Simulation summary

crystal & symmetry & system & functional & result & experiment \\
\hline
triclinic magnesium pyroborate & - & - & r2SCAN+rVV10 & crystallographic density D_x 2.95 g/cm^3; E_hull (compound itself excluded from the hull) -16 meV atom⁻¹; atomisation energy per atom 6.28 eV per atom & density = 2.92 g/cm³ (triclinic) \\
Rb3BiF6 & P-31c, No. 163 & - & DFT-r2SCAN & volume 22.7 Å³ per atom & - \\
Hf3Ni2Os3B2 & Pmma & - & DFT-r2SCAN & volume 13.4 Å³ per atom & - \\
LiZrPS & R3m, No. 160 & - & DFT-r2SCAN & crystallographic density D_x 3.57 g/cm^3; E_hull (compound itself excluded from the hull) 105 meV atom⁻¹ & - \\
cubic Laves phase LaMg2 & - & - & DFT-PBE & crystallographic density D_x 3.67 g/cm^3; E_hull (compound itself excluded from the hull) 3 meV atom⁻¹; atomisation energy per atom 2.54 eV per atom; D(E_F) 0.92 per eV per atom & density = 3.677 g/cm³ \\
RbAgCu2F6 & P4/nbm, No. 125 & - & DFT-r2SCAN & magnetization M 0.00 μ_B/atom & - \\
Tl2AuCrF6 & Fm-3m, No. 225 & - & r2SCAN+U & formation energy per atom -2.08 eV per atom & - \\
CsS & Immm, No. 71 & - & DFT-HSE06 & theoretical E_g^dir 2.92 eV & - \\
ZnCo4O8 & F-43m, No. 216 & double counting: following, kelvin: 600 & PBEsol+DMFT at 600 K, paramagnetic & theoretical paramagnetic-phase band gap from dynamical mean-field theory 0.0 eV; DMFT quasiparticle mass enhancement m*/m_b 1.7; Sommerfeld coefficient γ per formula unit from DMFT 82.3 mJ/(mol K²); largest persistent on-site moment along one axis in the paramagnetic DMFT solution 0.5 μB; largest unscreened (instantaneous) local moment along one axis within DMFT 1.35 μB & - \\
sulvanite-type copper vanadium selenide & - & - & DFT-r2SCAN & crystallographic density D_x 5.32 g/cm^3; E_hull (compound itself excluded from the hull) -126 meV atom⁻¹; atomisation energy per atom 3.88 eV per atom & - \\
TlHg2SbTe4 & R-3m, No. 166 & - & r2SCAN+rVV10, under hydrostatic pressure & bulk modulus under hydrostatic pressure 38 GPa & - \\
Li3Ga2I6 & P-31m & - & r2SCAN+rVV10 & volume 34.9 Å³ per atom & - \\
manganese phosphide & P213, No. 198 & nonmagnetic calculation & DFT-r2SCAN & volume 11.1 Å³ per atom & MnP (Pnma): volume = 12.34 Å³/atom (diffraction) \\
La2ThO4Cl2 & I4/mmm, No. 139 & - & DFT-HSE06 & theoretical E_g^dir 5.94 eV & - \\
inverse spinel cadmium stannate & Imma, No. 74 & - & DFT-r2SCAN & high-frequency dielectric constant ε_∞ (r2SCAN) 4.44 & - \\
CsAgCu2Te2 & P-1, No. 2 & - & r2SCAN+rVV10 & volume 26.5 Å³ per atom & - \\